Calculated properties

r²SCAN+U run on triclinic SrBi3Fe3TiO12 (space group P1) finished: shear modulus of elasticity = 53 GPa, Young's modulus of elasticity = 139 GPa
r²SCAN+rVV10 run on monoclinic Au4Sn (space group C2/m) finished: mass density = 16.48 g/cm3, formation energy ΔEcp relative to the most competing phases = 45 meV/atom, energy of cohesion = 3.75 eV atom⁻¹, electronic DOS g(EF) = 0.29 per eV per atom
r²SCAN run on hexagonal TaN (space group P-62m), (10-11)-oriented surface finished: work function = 4.01 eV [measured: TaN (phase not stated): work function 4.3 eV (film, approximate, gate metal)]
PBEsol, with the gap widened to HSE06's run on trigonal BaZnO2 (space group P3_121), carriers: electrons finished: high-frequency dielectric constant with the band gap corrected to the HSE06 value = 3.7, static dielectric constant ε0 with a scissor correction to the HSE06 gap = 15.5
r²SCAN+U run on rhombohedral MgSn(BO3)2 (space group R-3) finished: shear modulus of elasticity = 91 GPa, Young's modulus of elasticity = 228 GPa
r²SCAN run on hexagonal VCrB4 (space group P6/mmm) finished: bulk modulus B = 255 GPa
r²SCAN+rVV10 run on orthorhombic LaTiBi3 (space group Pbcm), (210)-oriented surface finished: surface energy γ = 0.93 J m-2
r²SCAN run on rhombohedral ScNi6Ge4 (space group R-3m), (10-17)-oriented surface finished: surface energy γ = 1.34 J m-2
HSE06, as a correction to r²SCAN+rVV10 run on monoclinic HgAu2GeTe2Se2 (space group C2), (001)-oriented surface (remark: about 0.3 eV more on a face of like energy) finished: HSE06 E_vac − E_VBM at the most stable surface = 5.56 eV, HSE06 electron affinity = 4.01 eV
r²SCAN run on TiV3N4 (space group Pm-3m) finished: shear modulus of elasticity = 160 GPa, Young's modulus of elasticity = 404 GPa
r²SCAN run on LuNi2 Laves phase finished: volume = 14.3 A^3/atom [measured: volume 14.69 Å³/atom (diffraction)]
the study of adsorption in HSE06+D4 (starting from r²SCAN's structures) run on DyFeO3 orthoferrite, (100)-oriented surface finished: H* adsorption energy ΔE_ads (hybrid DFT, HSE06+D4) = -0.82 eV
the study of adsorption in HSE06 (starting from r²SCAN's structures) run on 3R-CuRhO2, (01-12)-oriented surface finished: energy of adsorption of CO from the Heyd–Scuseria–Ernzerhof (HSE06) functional = -1.67 eV
r²SCAN, against HSE06's band edges run on Pb3O4 (space group P42/mbc), interstitial Ga finished: min(ET − EV, EC − ET) for the deepest defect level = 0.99 eV
r²SCAN run on hexagonal Mg2PtGe (space group P6_3/mmc), (10-13)-oriented surface finished: surface energy γ = 0.97 J m-2
r²SCAN run on LiDyO2 (space group P21/c) finished: hydrogenic donor binding energy = 64.7 meV, orbit radius of a donor electron in the hydrogenic model = 9.4 Å, ε_static (point-charge screening) = 11.8
r²SCAN run on Ti3ReTc2 (space group P4/mmm) finished: formation energy from the elements = -0.50 eV atom⁻¹
r²SCAN run on tetragonal LiCuIn4 (space group I422) finished: formation energy from the elements = -0.09 eV atom⁻¹
HSE06 run on NaSnSbTe3 (space group C2/m) finished: calculated Eg (direct) = 0.57 eV, calculated band gap with SOC = 0.30 eV
r²SCAN run on orthorhombic KTiTaO5 (space group Pnma) finished: formation energy from the elements = -3.06 eV atom⁻¹
r²SCAN+rVV10 run on CdInSbTe (space group Pmm2) finished: mass density = 5.68 g/cm3, formation energy ΔEcp relative to the most competing phases = 56 meV/atom, energy of cohesion = 2.62 eV atom⁻¹
r²SCAN run on cubic BaPt2 (space group Fd-3m), (111)-oriented surface finished: work function = 2.42 eV
a search for surface states (r²SCAN) run on β-Mg2Si finished: calculated band gap narrowing due to unoccupied surface states = 0.00 eV, calculated energy by which filled surface states extend into the bandgap = 0.00 eV, calculated part of the energy gap Eg taken up by surface states = 0.00 eV
r²SCAN+rVV10 run on Cu2ZnIn2S5 (space group I-42d) finished: mass density = 4.69 g/cm3, formation energy ΔEcp relative to the most competing phases = 3 meV/atom, energy of cohesion = 3.76 eV atom⁻¹
r²SCAN run on rhombohedral Pb3Nb4O13 (space group R3m) finished: formation energy from the elements = -2.48 eV atom⁻¹
r²SCAN+rVV10 run on trigonal Bi2In2Se5 (space group P-3m1), (10-14)-oriented surface finished: surface energy γ = 0.49 J m-2
HSE06 run on monoclinic MgNiSi2O6 (space group C2/c) finished: calculated Eg (direct) = 6.08 eV
r²SCAN run on IrCd (space group Pm-3m) finished: mass density = 15.35 g/cm3, energy of cohesion = 3.80 eV atom⁻¹, electronic DOS g(EF) = 0.642 per eV per atom
the study of doping limits (r²SCAN, against HSE06's band edges) run on tetragonal CuAlGeSe4 (space group I-4) finished: E_CBM − E_pin for n-type doping = 0.72 eV, p-type Fermi-level pinning energy above the valence-band maximum = 0.38 eV
the study of a defect (r²SCAN+rVV10, against HSE06's band edges) run on hexagonal MoS2 (space group P6_3/mmc), Sn_S finished: E_form (mid-gap Fermi level, growth conditions favoring the defect) = 1.64 eV
r²SCAN run on monoclinic Mg17TlAl11 (space group Cm), (110)-oriented surface finished: molecular NH3 adsorption energy (DFT, r2SCAN) = -0.93 eV
r²SCAN+rVV10 run on La8Te2S2I5 (space group P-3m1), (0001) surface finished: surface energy γ = 0.11 J m-2